Computed values

With r2SCAN, we obtain for C4H7BrAtNS2 in #9 a computed Eg^dir of 2.699 eV.
With r2SCAN, we obtain for MgSn4S5 in I4/m a computed Eg^dir of 1.073 eV.
With HSE06, we obtain for 21H-SiC ((0001)-plane biaxial strain: +2%, cell clamped out of plane) a computed Eg^dir of 3.671 eV, a hole conductivity effective mass (directional harmonic mean) of 0.538 m₀, an E_strain of 15.74 meV per atom and an average in-plane normal stress (+ tensile, − compressive) of 11.74 GPa. In the lab, unstrained SiC (3C, F-43m) shows a smallest direct gap of 6.0 eV (298 K). In the lab, unstrained SiC (phase not stated) shows a hole mass of 1 m_e.
With HSE06+D3, we obtain for Kr in Im-3m a computed Eg^dir of 8.642 eV and an E − E_hcp of 3.83 meV per atom. Experimentally, Kr (Fm-3m) has a band gap of 11.6 eV (exciton series limit in absorption and reflection).
Calculations on Bi2Sb2STe5 in #160 (under uniaxial strain of +2% in the [11-20] direction) with v2-sregTM yield a computed Eg^dir of 0.503 eV.
With SCAN, we obtain for a two-dimensional (2D) nanosheet of C3NH5Cl a computed Eg^dir of 4.706 eV.
With HSE06, we obtain for MgBe4SSe4 in #160 a computed Eg^dir of 3.915 eV.
Calculations on CaMoO4 in #125 with HSE06 yield a computed Eg^dir of 4.535 eV and a median optical transition energy of 9.403 eV. As measured, CaMoO4 (I41/a) has a band gap of 4.76 eV (single crystal, optical absorption edge).
Calculations on CF4 phase II (at 4 GPa) with r2SCAN0 yield a computed Eg^dir of 14.01 eV.
With LDA, we obtain for C2H8CaN2O4Te2 in #14 (at 8 GPa) a computed Eg^dir of 2.825 eV.
With r2SCAN-L, we obtain for Ba4N2BrI in R-3m (on the lattice of Sr4N2BrI) a computed Eg^dir of 0.677 eV.
With DD-r2SCANH, we obtain for ScAgMo2O8 in P-3m1 a computed Eg^dir of 6.113 eV.
Calculations on AuPS2 in #6 with B3PW91 yield a computed Eg^dir of 2.074 eV.
Calculations on TiGa2F8 in #12 with GW (G0W0 from r2SCAN) yield a computed Eg^dir of 5.134 eV.
With LMBJ, we obtain for TlI-type SnS ((010)-plane biaxial strain: +2%, cell clamped out of plane) a computed Eg^dir of 1.325 eV. Experimentally, unstrained SnS (orthorhombic, Pnma) has a smallest direct gap of 1.3 eV.
With HSE06, we obtain for Cd2Mg6S5Te3 in #156 ((0001)-plane biaxial strain: +1%, cell clamped out of plane) a computed Eg^dir of 1.404 eV, a hole conductivity effective mass (directional harmonic mean) of 0.385 m₀, an E_strain of 1.681 meV per atom and an average in-plane normal stress (+ tensile, − compressive) of 1.066 GPa.
With DD-r2SCANH, we obtain for Ag3CuS2 in #88 ((001)-plane biaxial strain: +1.6%) a computed Eg^dir of 2.013 eV and a median optical transition energy of 4.897 eV. As measured, unstrained Ag3CuS2 (tetragonal, I41/amd) has a band gap of 1.05 eV (298 K, direct, approximate value).
With PBE0-1/3, we obtain for Ag5Te2Cl in #12 (with the lattice vectors of Ag5Se2Cl) a computed Eg^dir of 2.864 eV.
With LDA, we obtain for NaAg2AlCl6 in #146 ((10-10)-plane biaxial strain: +1.6%) a computed Eg^dir of 2.615 eV.
With HSE06, we obtain for SrGeP2O8 in C2/m (-2.4% biaxial strain in the (001) plane) a computed Eg^dir of 6.873 eV and a median optical transition energy of 14.79 eV.
With DD-r2SCANH, we obtain for montroydite (HgO) (under uniaxial strain of -2.4% in the [010] direction) a computed Eg^dir of 2.756 eV and a median optical transition energy of 7.017 eV.
With N12, we obtain for SrHfTeO6 in #149 (with the lattice vectors of SrPtTeO6) a computed Eg^dir of 3.389 eV.
With HSE06, we obtain for Sr3Ge2O7 in I4/mmm (+3% uniaxial strain along [110], other dimensions held) a computed Eg^dir of 3.516 eV.
Calculations on InSeCl7 in #1 (at 4 GPa) with r2SCAN0 yield a computed Eg^dir of 5.002 eV.
Calculations on He in Im-3m (at 1.5 GPa) with r2SCAN+rVV10 yield a computed Eg^dir of 20.50 eV.
Calculations on NaLi2Rh3S6 in #148 (under uniaxial strain of +1.6% in the [0001] direction) with DSH yield a computed Eg^dir of 2.572 eV.
With r2SCAN, we obtain for tetragonal SrHfO3 in #140 (under uniaxial strain of -1.5% in the [110] direction) a computed Eg^dir of 4.702 eV. As measured, SrHfO3 (Pnma) has a band gap of 6.1 eV (film, spectroscopic ellipsometry).
Calculations on Ge6SnSe8 in #148 ([1-100]–[0001] shear strain: +3.6%) with B3PW91 yield a computed Eg^dir of 1.333 eV.
Calculations on C6H4ClNO2 in P1 (at 4 GPa) with HSE06+D3(BJ) yield a computed Eg^dir of 4.226 eV.
Calculations on CoAsO4 in #30 with PBE0 yield a computed Eg^dir of 4.199 eV.
With HSE06, we obtain for Ca3In2O6 in #139 (at 6 GPa) a computed Eg^dir of 3.524 eV and a median optical transition energy of 9.244 eV.
With DSH, we obtain for Li7TaO6 in #146 ([0001]–[11-20] shear strain: +0.75%) a computed Eg^dir of 8.013 eV and a median optical transition energy of 13.10 eV.